Relaxed structures from a DFT study of Pd on As's site in As2Se3 (P21/c)

They can include metastable forms and reference structures, such as a clean host or a free molecule. Learned potentials proposed many of the starting structures, and made any amorphous part.

A periodic cell (As23PdSe36, charge -2, atomic moments summing to 0.7 μB), relaxed in r2SCAN+rVV10 with forces of up to 0.14 eV/Å left:
60
Lattice="0 9.9959 0 0.1042 0 12.0943 12.9675 0 0.0064" pbc="T T T"
As 9.341 3.42 0.004
As 3.701 6.747 0.114
As 8.107 6.847 0.115
As 12.242 6.754 0.052
Se 4.355 8.812 1.149
Se 12.968 8.882 1.13
Se 8.697 8.921 1.164
Se 1.958 1.998 1.368
Se 6.267 2.01 1.426
Se 10.657 2.033 1.577
Se 2.145 5.94 1.786
Se 6.587 5.975 1.824
Se 10.759 6.047 1.844
As 1.529 8.088 2.778
As 5.93 8.062 2.824
As 10.294 8.193 2.847
As 0.575 2.942 3.107
As 4.815 2.972 3.174
As 9.217 3.018 3.268
Se 0.035 0.842 4.135
Se 4.273 0.871 4.208
Se 8.537 0.905 4.24
Se 0.185 7.022 4.534
Se 8.89 7.086 4.545
Se 4.563 7.01 4.553
Se 2.171 3.793 4.755
Se 6.381 3.801 4.872
Se 10.766 3.721 4.955
As 2.702 1.766 5.892
As 7.093 1.804 5.949
As 11.534 1.684 6.028
As 1.6 8.22 6.136
As 5.986 8.197 6.163
As 10.282 8.276 6.169
Se 2.244 6.167 7.197
Se 6.672 6.16 7.245
Se 10.91 6.216 7.224
Se 4.114 2.957 7.505
Se 12.833 2.957 7.515
Se 8.823 2.935 7.64
Se 4.456 9.038 7.865
Se 0.122 9.126 7.85
Se 8.752 9.126 7.875
As 3.815 6.933 8.867
As 8.221 7.002 8.909
As 12.441 7.037 8.9
Pd 11.036 2.202 9.075
As 2.655 1.988 9.228
As 7.302 2.023 9.28
Se 2.13 4.114 10.21
Se 6.615 4.087 10.305
Se 2.434 7.982 10.584
Se 6.779 8.034 10.597
Se 11.056 8.139 10.575
Se 12.784 1.258 10.727
Se 9.219 1.421 10.692
Se 10.971 4.503 10.676
Se 4.321 1.203 10.84
As 0.502 3.19 11.848
As 4.969 3.223 11.922

A periodic cell (As47PdSe72, charge -2, atomic moments summing to 0.7 μB), relaxed in r2SCAN+rVV10:
120
Lattice="0.1042 9.9959 12.0943 -0.1042 9.9959 -12.0943 -12.9675 9.9959 -0.0064" pbc="T T T"
Se -2.467 12.07 -10.637
Se -6.454 15.913 -10.242
As -11.462 18.027 -9.281
As -3.848 13.056 -8.874
Se -12.984 20.863 -8
Se -4.503 10.921 -7.943
Se -12.825 17.015 -7.508
Se -8.445 17 -7.51
Se -2.241 13.722 -7.213
Se -6.613 13.793 -7.209
As -5.919 11.749 -6.168
As -10.348 21.777 -6.183
As -1.515 11.678 -6.125
As -2.742 8.275 -5.886
As -11.406 18.25 -5.935
As -7.031 18.219 -5.919
Se -10.724 16.2 -4.878
Se -2.134 16.22 -4.854
Se -2.115 6.211 -4.842
Se -6.361 16.192 -4.824
Se -0.244 12.95 -4.616
Se -8.845 12.976 -4.589
Se -8.992 22.989 -4.556
Se -4.274 12.839 -4.533
Se -4.264 9.094 -4.153
Se -12.894 19.106 -4.203
Se -8.54 19.093 -4.204
Se -4.265 19.151 -4.232
As -4.874 6.965 -3.189
As -0.507 6.983 -3.206
As -9.149 16.978 -3.213
As -4.784 17.041 -3.173
As -0.596 17.053 -3.173
Pd -1.993 12.124 -3.078
As -10.254 12.003 -2.858
As -5.77 11.97 -2.827
As -10.492 21.999 -2.836
As -6.052 22.011 -2.82
Se -10.843 14.133 -1.89
Se -2.28 4.143 -1.836
Se -6.414 14.078 -1.83
Se -11.01 24.117 -1.84
Se -6.276 7.987 -1.465
Se -1.922 7.959 -1.476
Se -3.816 11.381 -1.463
Se -2.113 14.487 -1.452
Se -10.555 17.991 -1.485
Se -6.223 18.03 -1.454
Se -1.965 18.161 -1.471
Se -0.262 11.206 -1.371
Se -0.067 1.266 -1.163
Se -8.67 11.221 -1.208
Se -8.836 21.197 -1.204
Se -4.442 21.24 -1.178
As -7.995 13.261 -0.151
As -12.655 23.16 -0.217
As -3.788 3.29 -0.11
As -12.342 13.316 -0.144
As -8.208 23.222 -0.113
As -3.625 13.381 -0.045
As -4.864 6.764 0.111
As -0.506 6.779 0.124
As -0.698 16.701 0.065
As -9.157 16.771 0.121
As -4.792 16.822 0.148
As -9.238 26.712 0.136
Se -4.208 8.828 1.135
Se -12.813 18.851 1.129
Se -8.574 8.775 1.185
Se -8.534 18.822 1.188
Se -4.226 18.885 1.241
Se -12.946 28.791 1.19
Se -10.928 12.075 1.395
Se -6.669 11.975 1.455
Se -2.297 12.01 1.545
Se -11.099 21.964 1.457
Se -6.749 22.014 1.461
Se -10.67 15.93 1.847
Se -6.33 15.933 1.846
Se -10.762 25.881 1.832
Se -2.021 5.953 1.855
Se -2.163 15.965 1.861
As -6.973 8.027 2.839
As -2.638 8.075 2.823
As -11.284 18.055 2.831
As -6.961 18.03 2.855
As -2.613 18.109 2.882
As -12.364 13.001 3.163
As -8.075 12.996 3.183
As -3.76 13.001 3.225
As -12.433 23.001 3.165
As -8.119 23 3.22
Se -8.667 10.9 4.209
Se -8.677 20.883 4.227
Se -4.372 10.903 4.258
Se -0.065 10.922 4.255
Se -4.024 7.039 4.553
Se -12.698 17.027 4.551
Se -8.361 17.006 4.581
Se -4.036 17.064 4.604
Se -10.774 13.822 4.797
Se -6.508 13.814 4.846
Se -10.828 23.791 4.842
Se -2.236 13.827 4.912
As -5.913 11.778 5.949
As -10.191 21.763 5.927
As -1.563 11.789 5.967
As -2.638 8.272 6.157
As -11.309 18.243 6.164
As -6.98 18.245 6.189
Se -6.348 16.187 7.243
Se -10.736 16.19 7.251
Se -0.153 13.034 7.544
Se -4.534 13.024 7.552
Se -12.818 19.137 7.875
Se -8.51 19.072 7.904
As -9.132 16.956 8.899
As -1.551 12.026 9.275
Se -6.567 14.114 10.279
Se -10.506 17.985 10.639

A periodic cell (As47PdSe72, charge -2, atomic moments summing to 0.7 μB), relaxed in r2SCAN+rVV10:
120
Lattice="0.1042 9.9959 12.0943 -0.1042 9.9959 -12.0943 -12.9675 9.9959 -0.0064" pbc="T T T"
Se -2.445 12.054 -10.635
Se -6.449 15.919 -10.243
As -11.47 18.04 -9.281
As -3.818 13.04 -8.864
Se -12.979 20.838 -7.966
Se -4.473 10.913 -7.925
Se -12.82 17.01 -7.507
Se -8.441 17.013 -7.516
Se -2.218 13.727 -7.206
Se -6.626 13.802 -7.248
As -5.958 11.757 -6.195
As -10.321 21.779 -6.184
As -1.485 11.713 -6.045
As -2.731 8.271 -5.903
As -7.031 18.232 -5.921
As -11.402 18.25 -5.938
Se -10.72 16.199 -4.882
Se -2.135 16.221 -4.858
Se -2.113 6.213 -4.841
Se -6.367 16.199 -4.837
Se -4.41 12.908 -4.631
Se -8.827 12.977 -4.589
Se -0.142 12.994 -4.621
Se -8.952 22.991 -4.569
Se -4.263 9.094 -4.18
Se -12.897 19.107 -4.207
Se -8.54 19.098 -4.202
Se -4.26 19.149 -4.229
As -4.867 6.978 -3.188
As -0.501 6.984 -3.207
As -9.148 16.981 -3.216
As -4.786 17.035 -3.181
As -0.597 17.048 -3.176
Pd -1.82 12.111 -3.064
As -10.241 12.003 -2.859
As -5.74 11.96 -2.84
As -10.45 21.994 -2.843
As -6.018 22.008 -2.83
Se -10.825 14.129 -1.885
Se -2.262 4.139 -1.832
Se -6.384 14.058 -1.831
Se -10.954 24.111 -1.835
Se -3.722 11.374 -1.552
Se -6.267 8 -1.466
Se -1.911 7.963 -1.472
Se -2.044 14.474 -1.46
Se -10.55 17.989 -1.481
Se -6.218 18.024 -1.459
Se -1.966 18.151 -1.474
Se -0.157 11.18 -1.348
Se -0.05 1.263 -1.175
Se -8.653 11.212 -1.219
Se -8.796 21.184 -1.216
Se -4.418 21.229 -1.18
As -7.967 13.242 -0.152
As -12.583 23.146 -0.201
As -3.769 3.278 -0.107
As -12.324 13.303 -0.139
As -3.569 13.341 -0.086
As -8.18 23.212 -0.125
As -4.859 6.778 0.116
As -0.502 6.773 0.128
As -0.691 16.697 0.06
As -9.152 16.761 0.119
As -4.784 16.809 0.136
As -9.236 26.713 0.135
Se -4.198 8.85 1.124
Se -12.798 18.84 1.135
Se -8.58 8.781 1.181
Se -8.528 18.809 1.191
Se 0.01 18.8 1.2
Se -4.219 18.868 1.237
Se -10.923 12.052 1.397
Se -6.645 11.954 1.451
Se -2.257 11.981 1.526
Se -11.043 21.945 1.472
Se -6.727 22.002 1.45
Se -10.662 15.911 1.844
Se -6.319 15.921 1.837
Se -2.16 15.95 1.847
Se -10.766 25.89 1.828
Se -2.021 5.954 1.858
As -6.972 8.039 2.83
As -2.634 8.084 2.814
As -11.274 18.033 2.836
As -6.952 18.015 2.852
As -2.6 18.094 2.875
As -12.361 12.966 3.174
As -8.047 12.984 3.177
As -3.724 12.985 3.196
As -12.396 22.983 3.165
As -8.123 22.988 3.191
Se -8.635 10.893 4.213
Se -4.341 10.894 4.243
Se -8.662 20.876 4.225
Se -0.028 10.909 4.262
Se -4.025 7.052 4.545
Se -12.697 17.015 4.552
Se -8.354 16.99 4.576
Se -4.026 17.05 4.598
Se -10.748 13.811 4.776
Se -6.467 13.81 4.826
Se -10.805 23.785 4.846
Se -2.204 13.82 4.886
As -5.879 11.778 5.937
As -10.172 21.76 5.934
As -1.544 11.786 5.957
As -2.636 8.273 6.154
As -11.308 18.234 6.162
As -6.978 18.23 6.183
Se -6.338 16.183 7.246
Se -10.729 16.186 7.251
Se -4.501 13.023 7.542
Se -0.14 13.033 7.537
Se -12.814 19.132 7.873
Se -8.508 19.064 7.896
As -9.127 16.951 8.901
As -1.538 12.023 9.269
Se -6.534 14.109 10.274
Se -10.505 17.984 10.635

A periodic cell (As23PdSe36, atomic moments summing to 0.7 μB), relaxed in r2SCAN+rVV10 with forces of up to 0.14 eV/Å left:
60
Lattice="0 9.9959 0 0.1042 0 12.0943 12.9675 0 0.0064" pbc="T T T"
As 3.71 6.747 0.124
As 8.068 6.786 0.134
As 12.369 6.764 0.119
Se 0.035 8.836 1.128
Se 4.356 8.795 1.183
Se 8.71 8.837 1.176
Se 1.849 1.974 1.352
Se 6.345 1.971 1.452
Se 10.683 2.051 1.524
Se 2.164 5.923 1.821
Se 6.548 5.918 1.839
Se 10.851 5.939 1.858
As 1.591 8.046 2.821
As 5.926 8.013 2.847
As 10.286 8.061 2.853
As 0.561 2.968 3.164
As 4.978 2.964 3.237
As 9.245 3.03 3.236
Se 12.987 0.848 4.175
Se 8.628 0.886 4.194
Se 4.402 0.856 4.256
Se 0.21 6.99 4.542
Se 4.559 6.965 4.577
Se 8.899 7.004 4.572
Se 2.212 3.747 4.788
Se 6.521 3.783 4.917
Se 10.78 3.722 4.952
As 11.483 1.646 5.949
As 2.793 1.715 5.906
As 7.204 1.714 5.948
As 1.621 8.191 6.156
As 5.967 8.18 6.176
As 10.32 8.203 6.175
Se 2.258 6.135 7.212
Se 10.94 6.154 7.24
Se 6.653 6.16 7.265
Se 4.186 2.928 7.523
Se 12.765 2.842 7.581
Se 8.699 2.967 7.603
Se 4.446 9.016 7.885
Se 0.136 9.058 7.884
Se 8.788 9.087 7.876
As 3.818 6.911 8.889
As 8.207 6.988 8.924
As 12.501 6.95 8.908
Pd 10.982 2.096 9.136
As 2.762 1.943 9.254
As 7.213 1.973 9.277
Se 2.183 4.06 10.234
Se 6.621 4.06 10.291
Se 10.769 4.341 10.411
Se 2.435 7.974 10.598
Se 6.777 8.01 10.622
Se 11.097 8.003 10.605
Se 9.133 1.322 10.702
Se 12.698 1.27 10.717
Se 4.378 1.165 10.897
As 0.524 3.231 11.847
As 5.03 3.195 11.963
As 9.387 3.352 12.064

A periodic cell (As23PdSe36, charge +3), relaxed in HSE06:
60
Lattice="0 9.9959 0 0.1042 0 12.0943 12.9675 0 0.0064" pbc="T T T"
As 9.164 3.703 0.102
As 3.751 6.785 0.177
As 7.976 6.86 0.198
As 12.568 6.425 0.451
Se 12.956 8.67 1.099
Se 1.654 1.929 1.157
Se 8.778 8.839 1.234
Se 4.323 8.857 1.198
Se 10.609 2.254 1.447
Se 6.397 2.102 1.469
Se 2.29 5.969 1.948
Se 6.478 6.022 1.892
Se 10.851 5.822 2.057
As 1.617 8.091 2.829
As 10.298 8.006 2.91
As 5.896 8.127 2.875
As 0.44 2.898 3.097
As 5.072 3.052 3.271
As 9.364 3.116 3.363
Se 12.919 0.735 4.064
Se 4.533 0.927 4.245
Se 8.809 0.944 4.269
Se 0.279 7.022 4.566
Se 4.55 7.104 4.615
Se 2.12 3.647 4.691
Se 8.9 7.04 4.651
Se 6.663 3.809 4.919
Se 11.019 3.603 5.067
As 11.36 1.338 5.765
As 2.885 1.692 5.84
As 7.251 1.738 5.961
As 10.372 8.149 6.241
As 1.656 8.185 6.2
As 5.931 8.287 6.235
Se 2.296 6.115 7.216
Se 11.007 6.066 7.232
Se 6.62 6.266 7.278
Se 4.255 2.943 7.441
Se 8.531 3.166 7.65
Se 12.611 2.676 7.816
Se 4.375 9.034 7.942
Se 8.897 9.095 7.924
Se 0.12 8.876 7.974
As 12.764 6.639 8.761
As 3.83 6.922 8.931
Pd 10.457 2.262 8.989
As 8.142 7.066 8.951
As 2.977 1.928 9.22
As 7.022 2.184 9.335
Se 12.594 1.52 9.868
Se 2.269 4.016 10.202
Se 6.405 4.244 10.334
Se 10.627 4.631 10.376
Se 2.392 7.878 10.64
Se 11.063 7.011 10.745
Se 6.767 8.098 10.663
Se 8.947 1.673 10.804
Se 4.514 1.204 10.912
As 0.531 3.252 11.657
As 4.97 3.256 12.042

A periodic cell (As23PdSe36, charge +2, net moment 1 μB), relaxed in HSE06:
60
Lattice="0 9.9959 0 0.1042 0 12.0943 12.9675 0 0.0064" pbc="T T T"
As 9.233 3.633 0.056
As 3.722 6.792 0.187
As 7.979 6.802 0.202
As 12.571 6.49 0.432
Se 12.933 8.743 1.089
Se 1.726 1.954 1.243
Se 8.756 8.808 1.21
Se 4.348 8.862 1.184
Se 6.38 2.085 1.444
Se 10.654 2.236 1.452
Se 6.46 5.998 1.894
Se 2.242 6.029 1.963
Se 10.895 5.856 2.06
As 1.583 8.175 2.825
As 10.301 8.035 2.897
As 5.896 8.114 2.873
As 0.519 2.972 3.115
As 5.064 3.053 3.251
As 9.262 3.071 3.28
Se 12.976 0.835 4.077
Se 8.646 0.91 4.13
Se 4.502 0.944 4.244
Se 0.26 7.11 4.578
Se 4.521 7.118 4.607
Se 8.92 7.057 4.645
Se 2.179 3.727 4.714
Se 6.64 3.797 4.918
Se 10.843 3.642 5.001
As 11.423 1.477 5.817
As 2.857 1.741 5.84
As 7.262 1.709 5.92
As 10.377 8.175 6.247
As 1.619 8.267 6.24
As 5.927 8.27 6.231
Se 11.033 6.076 7.199
Se 2.268 6.172 7.209
Se 6.593 6.234 7.264
Se 4.212 2.95 7.471
Se 12.672 2.577 7.592
Se 8.683 3.034 7.605
Se 8.863 9.052 7.935
Se 0.091 8.938 8.032
Se 4.401 9.034 7.952
As 12.74 6.679 8.767
As 3.81 6.926 8.93
As 8.134 7.001 8.934
Pd 10.723 2.219 9.028
As 2.885 1.928 9.21
As 7.185 2.091 9.3
Se 2.174 4.005 10.19
Se 6.539 4.156 10.286
Se 12.579 1.404 10.361
Se 10.727 4.593 10.361
Se 2.394 7.911 10.644
Se 11.037 7.015 10.722
Se 6.766 8.025 10.658
Se 9.105 1.617 10.762
Se 4.461 1.219 10.883
As 0.502 3.22 11.747
As 5.014 3.256 11.973

A periodic cell (As23PdSe36, net moment 1 μB), relaxed in HSE06:
60
Lattice="0 9.9959 0 0.1042 0 12.0943 12.9675 0 0.0064" pbc="T T T"
As 3.751 6.752 0.139
As 8.112 6.786 0.147
As 12.413 6.778 0.129
Se 0.076 8.844 1.126
Se 4.412 8.789 1.179
Se 8.745 8.831 1.177
Se 1.754 2.014 1.36
Se 6.273 2.002 1.484
Se 10.637 2.101 1.54
Se 6.587 5.945 1.834
Se 2.199 5.975 1.827
Se 10.894 5.977 1.846
As 5.973 8.027 2.845
As 1.628 8.083 2.815
As 10.321 8.079 2.842
As 0.507 3.008 3.182
As 4.924 2.976 3.262
As 9.207 3.042 3.253
Se 8.59 0.914 4.191
Se 12.945 0.903 4.194
Se 4.351 0.882 4.271
Se 0.266 7.052 4.542
Se 4.615 7.002 4.574
Se 8.963 7.046 4.572
Se 2.162 3.746 4.792
Se 6.475 3.767 4.925
Se 10.721 3.729 4.975
As 2.749 1.727 5.901
As 7.165 1.713 5.943
As 11.426 1.662 5.943
As 1.666 8.204 6.173
As 6.004 8.183 6.187
As 10.36 8.212 6.191
Se 2.3 6.154 7.211
Se 10.988 6.173 7.242
Se 6.693 6.168 7.256
Se 4.12 2.899 7.539
Se 12.695 2.808 7.61
Se 8.623 2.927 7.594
Se 0.173 9.046 7.882
Se 4.485 9.002 7.884
Se 8.817 9.064 7.871
As 3.861 6.909 8.878
As 8.248 6.974 8.908
As 12.547 6.953 8.9
Pd 10.937 2.115 9.148
As 2.716 1.939 9.27
As 7.215 1.946 9.307
Se 2.14 4.041 10.249
Se 6.585 4.012 10.312
Se 10.705 4.336 10.416
Se 2.497 7.942 10.597
Se 6.836 7.963 10.617
Se 11.153 7.978 10.602
Se 9.128 1.332 10.717
Se 12.637 1.311 10.72
Se 4.329 1.173 10.902
As 0.474 3.259 11.847
As 4.987 3.19 11.965
As 9.339 3.347 12.07

A periodic cell (As23PdSe36, charge -1), relaxed in HSE06:
60
Lattice="0 9.9959 0 0.1042 0 12.0943 12.9675 0 0.0064" pbc="T T T"
As 3.688 6.739 0.141
As 12.245 6.747 0.08
As 8.11 6.813 0.153
Se 12.938 8.825 1.138
Se 4.338 8.775 1.193
Se 8.694 8.87 1.198
Se 1.866 1.975 1.322
Se 6.322 2.009 1.475
Se 10.715 2.051 1.55
Se 2.124 5.942 1.799
Se 6.565 5.957 1.824
Se 10.761 5.997 1.842
As 1.516 8.05 2.788
As 5.921 8.026 2.841
As 10.275 8.109 2.857
As 0.599 2.942 3.115
As 9.297 3.016 3.245
As 4.989 2.965 3.272
Se 0.068 0.847 4.14
Se 8.634 0.903 4.203
Se 4.434 0.873 4.29
Se 0.19 7.006 4.541
Se 4.592 6.986 4.582
Se 8.898 7.057 4.572
Se 2.217 3.719 4.757
Se 6.553 3.77 4.925
Se 10.815 3.676 4.969
As 11.527 1.596 5.918
As 2.785 1.714 5.888
As 7.264 1.737 5.977
As 1.597 8.16 6.159
As 5.973 8.166 6.201
As 10.303 8.205 6.191
Se 2.224 6.124 7.228
Se 6.655 6.161 7.29
Se 10.898 6.165 7.255
Se 4.142 2.893 7.526
Se 12.79 2.723 7.568
Se 8.769 2.93 7.609
Se 0.11 9.03 7.858
Se 4.422 8.982 7.873
Se 8.781 9.065 7.883
As 3.793 6.895 8.88
As 8.216 6.982 8.937
As 12.431 6.972 8.922
Pd 11.008 2.029 9.066
As 2.743 1.936 9.264
As 7.341 1.971 9.325
Se 2.15 4.034 10.229
Se 6.663 4.029 10.328
Se 10.96 4.495 10.644
Se 2.438 7.931 10.599
Se 6.802 7.979 10.634
Se 11.072 8.091 10.592
Se 12.7 1.24 10.665
Se 9.243 1.364 10.715
Se 4.397 1.183 10.873
As 0.455 3.197 11.803
As 5.033 3.192 11.954
As 9.492 3.392 12.067

A periodic cell (As23PdSe36, charge -2, net moment 1 μB), relaxed in HSE06:
60
Lattice="0 9.9959 0 0.1042 0 12.0943 12.9675 0 0.0064" pbc="T T T"
As 12.22 6.72 0.088
As 3.697 6.709 0.159
As 8.117 6.835 0.151
Se 4.336 8.764 1.185
Se 12.954 8.827 1.183
Se 8.699 8.911 1.168
Se 2.011 1.959 1.421
Se 6.26 1.976 1.458
Se 10.675 2.005 1.574
Se 2.136 5.931 1.82
Se 6.592 5.98 1.842
Se 10.721 6.037 1.853
As 1.514 8.053 2.819
As 5.929 8.055 2.839
As 10.276 8.172 2.848
As 0.631 2.923 3.131
As 4.823 2.942 3.182
As 9.267 2.984 3.268
Se 0.06 0.86 4.184
Se 4.293 0.866 4.242
Se 8.579 0.903 4.256
Se 0.178 7.01 4.57
Se 4.591 7.01 4.572
Se 8.889 7.115 4.566
Se 2.217 3.771 4.763
Se 6.386 3.778 4.834
Se 10.81 3.708 4.941
As 2.707 1.761 5.912
As 7.045 1.768 5.912
As 11.578 1.715 6.06
As 1.589 8.17 6.177
As 5.959 8.188 6.206
As 10.279 8.258 6.2
Se 2.222 6.129 7.243
Se 10.876 6.202 7.245
Se 6.655 6.166 7.258
Se 4.117 2.903 7.527
Se 8.522 2.934 7.474
Se 12.963 2.927 7.493
Se 4.41 8.985 7.89
Se 0.109 9.056 7.876
Se 8.737 9.088 7.888
As 3.804 6.883 8.889
As 8.2 6.989 8.924
As 12.408 6.993 8.922
Pd 11.302 2.132 9.116
As 2.676 1.937 9.253
As 7.322 1.942 9.301
Se 2.189 4.042 10.254
Se 6.626 3.989 10.323
Se 9.345 1.427 10.571
Se 2.444 7.903 10.616
Se 6.789 7.982 10.628
Se 11.073 8.104 10.61
Se 11.053 4.485 10.73
Se 12.925 1.174 10.81
Se 4.333 1.155 10.852
As 0.592 3.12 11.907
As 4.988 3.157 11.933
As 9.501 3.35 12.053

A periodic cell (As23PdSe36, charge -3), relaxed in HSE06:
60
Lattice="0 9.9959 0 0.1042 0 12.0943 12.9675 0 0.0064" pbc="T T T"
As 12.152 6.715 0.022
As 3.694 6.736 0.126
As 8.08 6.85 0.088
Se 12.973 8.729 1.151
Se 4.322 8.77 1.194
Se 8.643 8.886 1.183
Se 6.276 1.971 1.542
Se 10.864 1.667 1.655
Se 2.067 1.86 1.657
Se 2.145 5.864 1.769
Se 6.553 5.967 1.784
Se 10.64 5.951 1.755
As 1.497 7.936 2.817
As 5.926 8.029 2.829
As 10.226 8.066 2.809
As 9.426 2.869 3.179
As 0.615 2.905 3.279
As 4.865 2.958 3.253
Se 8.63 0.894 4.311
Se 4.276 0.922 4.37
Se 0.082 0.894 4.475
Se 0.137 6.948 4.547
Se 8.824 7.104 4.518
Se 4.573 7.016 4.566
Se 6.485 3.808 4.831
Se 10.865 3.708 4.899
Se 2.185 3.838 4.862
As 7.125 1.82 5.966
As 2.727 1.862 6.042
As 10.272 8.359 6.089
As 11.564 1.794 6.245
As 1.473 8.242 6.168
As 5.936 8.233 6.176
Se 10.652 6.258 7.133
Se 2.177 6.19 7.246
Se 6.641 6.223 7.228
Se 8.517 3.024 7.547
Se 4.147 3.037 7.623
Se 12.843 3.104 7.723
Se 12.904 9.114 7.698
Se 8.724 9.195 7.767
Se 4.394 9.042 7.86
As 3.765 6.938 8.849
As 8.213 7.099 8.848
As 12.137 6.699 8.951
As 2.702 2.003 9.321
As 7.211 1.99 9.323
Pd 11.642 2.8 10
Se 10.673 4.992 10.099
Se 6.62 4.035 10.419
Se 2.226 4.035 10.468
Se 2.417 7.928 10.608
Se 6.744 8.01 10.576
Se 11.055 8.167 10.582
Se 8.824 1.062 10.79
Se 0.144 1.032 10.866
Se 4.349 1.163 10.91
As 10.031 2.891 11.819
As 5.008 3.161 12.006
As 0.686 2.942 12.077

A periodic cell (As23PdSe36, charge -2, net moment 1 μB), relaxed in HSE06 with forces of up to 0.11 eV/Å left:
60
Lattice="0 9.9959 0 0.1042 0 12.0943 12.9675 0 0.0064" pbc="T T T"
As 3.698 6.746 0.141
As 12.234 6.764 0.077
As 8.082 6.865 0.101
Se 0.059 8.778 1.159
Se 4.332 8.789 1.189
Se 8.654 8.919 1.156
Se 6.251 1.983 1.538
Se 1.967 1.909 1.647
Se 10.802 1.788 1.661
Se 2.154 5.883 1.797
Se 6.562 5.978 1.792
Se 10.705 6.014 1.798
As 1.546 7.965 2.844
As 5.922 8.038 2.829
As 10.233 8.137 2.808
As 9.34 2.913 3.217
As 4.814 2.972 3.229
As 0.553 2.932 3.307
Se 4.248 0.916 4.321
Se 8.562 0.896 4.271
Se 12.972 0.906 4.477
Se 8.869 7.118 4.527
Se 0.157 6.967 4.555
Se 4.57 7.006 4.557
Se 6.407 3.816 4.831
Se 2.165 3.819 4.878
Se 10.765 3.717 4.962
As 7.039 1.801 5.919
As 2.735 1.83 6.024
As 10.281 8.322 6.129
As 11.463 1.78 6.237
As 1.519 8.201 6.182
As 5.932 8.214 6.172
Se 6.638 6.207 7.232
Se 10.745 6.242 7.189
Se 2.21 6.16 7.252
Se 8.456 3.012 7.481
Se 4.166 3 7.605
Se 12.727 3.035 7.776
Se 12.971 9.033 7.803
Se 8.697 9.169 7.776
Se 4.399 9.024 7.862
As 12.282 6.819 8.937
As 3.787 6.928 8.873
As 8.195 7.082 8.86
As 7.313 1.942 9.296
As 2.719 1.986 9.299
Pd 11.439 2.688 9.998
Se 10.656 4.95 10.171
Se 2.201 4.029 10.407
Se 6.715 3.959 10.424
Se 9.294 1.182 10.501
Se 2.429 7.934 10.611
Se 6.763 8.034 10.585
Se 11.104 8.15 10.603
Se 0.103 1.029 10.867
Se 4.344 1.167 10.903
As 9.857 3.064 11.893
As 0.643 2.978 12.01
As 5.026 3.165 11.978

A periodic cell (As23PdSe36, charge -1, net moment 2 μB), relaxed in HSE06 with forces of up to 0.11 eV/Å left:
60
Lattice="0 9.9959 0 0.1042 0 12.0943 12.9675 0 0.0064" pbc="T T T"
As 12.38 6.786 0.135
As 3.743 6.728 0.159
As 8.114 6.787 0.158
Se 0.086 8.844 1.151
Se 4.398 8.778 1.178
Se 8.722 8.86 1.158
Se 1.925 2.007 1.444
Se 6.245 1.984 1.465
Se 10.638 2.061 1.543
Se 2.191 5.957 1.847
Se 6.593 5.947 1.85
Se 10.869 5.999 1.86
As 5.967 8.037 2.843
As 1.613 8.069 2.839
As 10.29 8.111 2.831
As 0.584 3.001 3.177
As 4.826 2.96 3.193
As 9.201 3.013 3.237
Se 4.275 0.879 4.239
Se 8.551 0.912 4.202
Se 12.979 0.917 4.196
Se 4.607 7.012 4.571
Se 0.238 7.057 4.565
Se 8.939 7.084 4.57
Se 2.203 3.779 4.797
Se 6.378 3.771 4.85
Se 10.735 3.743 4.92
As 7.042 1.737 5.893
As 2.713 1.755 5.914
As 11.498 1.738 5.982
As 1.638 8.208 6.195
As 5.985 8.183 6.202
As 10.323 8.25 6.2
Se 2.266 6.152 7.227
Se 6.681 6.155 7.238
Se 10.951 6.201 7.236
Se 4.108 2.895 7.548
Se 8.488 2.906 7.482
Se 12.851 2.92 7.5
Se 4.466 8.991 7.903
Se 0.153 9.061 7.904
Se 8.767 9.059 7.885
As 3.844 6.888 8.883
As 8.228 6.956 8.908
As 12.499 6.969 8.912
Pd 11.182 2.181 9.201
As 2.672 1.945 9.271
As 7.234 1.914 9.279
Se 6.582 3.976 10.293
Se 2.163 4.053 10.262
Se 10.874 4.329 10.498
Se 9.178 1.343 10.637
Se 2.493 7.918 10.613
Se 6.817 7.935 10.624
Se 11.139 8.026 10.619
Se 4.294 1.16 10.889
Se 12.827 1.247 10.89
As 0.584 3.204 11.939
As 4.98 3.171 11.939
As 9.394 3.313 12.027

A periodic cell (As23PdSe36, charge +3), relaxed in DD-RSH-CAM:
60
Lattice="0 9.9959 0 0.1042 0 12.0943 12.9675 0 0.0064" pbc="T T T"
As 9.162 3.707 0.105
As 3.75 6.786 0.178
As 7.974 6.863 0.199
As 12.572 6.424 0.459
Se 12.954 8.67 1.1
Se 1.652 1.926 1.155
Se 8.778 8.84 1.237
Se 4.321 8.859 1.198
Se 10.608 2.256 1.448
Se 6.397 2.1 1.467
Se 2.289 5.971 1.95
Se 6.476 6.025 1.892
Se 10.853 5.822 2.063
As 1.616 8.093 2.83
As 10.297 8.005 2.913
As 5.893 8.129 2.876
As 0.441 2.897 3.096
As 5.072 3.052 3.268
As 9.365 3.117 3.365
Se 12.923 0.735 4.065
Se 4.532 0.929 4.244
Se 8.806 0.946 4.267
Se 0.281 7.021 4.567
Se 4.549 7.104 4.615
Se 2.121 3.65 4.687
Se 8.901 7.039 4.653
Se 6.66 3.811 4.916
Se 11.022 3.602 5.066
As 11.362 1.338 5.763
As 2.884 1.696 5.838
As 7.248 1.74 5.96
As 10.372 8.147 6.243
As 1.657 8.184 6.201
As 5.93 8.287 6.235
Se 2.295 6.113 7.219
Se 11.007 6.064 7.231
Se 6.619 6.266 7.279
Se 4.255 2.945 7.439
Se 8.53 3.165 7.644
Se 12.611 2.677 7.814
Se 4.375 9.032 7.943
Se 8.896 9.093 7.924
Se 0.12 8.875 7.975
As 12.765 6.636 8.758
As 3.829 6.921 8.933
Pd 10.457 2.253 8.983
As 8.139 7.066 8.952
As 2.979 1.929 9.217
As 7.033 2.184 9.336
Se 12.593 1.52 9.861
Se 2.269 4.014 10.202
Se 6.407 4.243 10.331
Se 10.632 4.64 10.385
Se 2.392 7.878 10.641
Se 6.766 8.1 10.663
Se 8.953 1.677 10.808
Se 11.059 7.002 10.752
Se 4.514 1.202 10.909
As 0.528 3.249 11.653
As 4.971 3.254 12.038
